At the HSE06 level, YSc2 [P6/mmm, No. 191] shows a mean atomic volume of 27.7 Å³/atom.
At the HSE06 level, Pd3Sc2Mg [P4/mmm, No. 123] (at 2.5 GPa) shows a lowest zone-center optical phonon frequency (negative if imaginary) of 85.37 1/cm.
At the GFN1-xTB (tight binding) level, Ag2BeBr4 [I-42m, No. 121] shows a mean atomic volume of 31.1 Å³/atom.
According to LAK, Ir2LaB2N [I4/mmm, No. 139] has an electronic density of states near the Fermi level (within about 0.2 eV) of 0.146 states/eV per atom.
At the HSE06 level, InPdSc [Cmcm, No. 63] (remark: doubtful: it includes the strain energy of another functional's geometry) shows an E_form of -0.84 eV/atom.
According to LDA, zinc-blende ZnO (-1.2% uniaxial strain along [001]) has a computed lowest direct bandgap of 0.674 eV. Measurements on unstrained ZnO (zinc blende, F-43m) find a band gap of 3.27 eV.
At the PBEsol level, zinc silicate phase III (+1% biaxial strain in the (010) plane) shows a lowest zone-center optical phonon frequency (negative if imaginary) of 66.38 1/cm, a mean electronic dielectric constant ε_∞ of 3.227 and a polarization-averaged long-wavelength refractive index of 1.796. In experiments on unstrained Zn2SiO4 (willemite, R-3), the refractive index is 1.691 (at 589 nm).
According to SevenNet-l3i5 (machine-learned potential), FeB-type HfSi [Pnma] has a mean atomic volume of 17.2 Å³/atom. In experiments on it, the volume is 16.97 Å³/atom (diffraction).
At the PBEsol level, MoSi2-type Au2Al [I4/mmm] (+1.6% uniaxial strain along [110]) shows a lowest zone-center optical phonon frequency (negative if imaginary) of 86.20 1/cm.
At the RS-DDH level, neon [Pm-3n, No. 223] shows a computed E_g of 20.87 eV. When Ne (solid) is measured, the band gap is 21.58 eV (from exciton series limit, J=3/2).
At the rVV10 level, copper dialuminide [P2_1/m, No. 11] shows a mean atomic volume of 14.7 Å³/atom. In experiments on CuAl2 (I4/mcm), the volume is 14.96 Å³/atom (diffraction).
According to LDA+SOC, ordered Ba0.5Ca0.5AgAs [P-3m1, No. 164] (-2% biaxial strain in the (11-20) plane) has a mean atomic volume of 22.4 Å³/atom.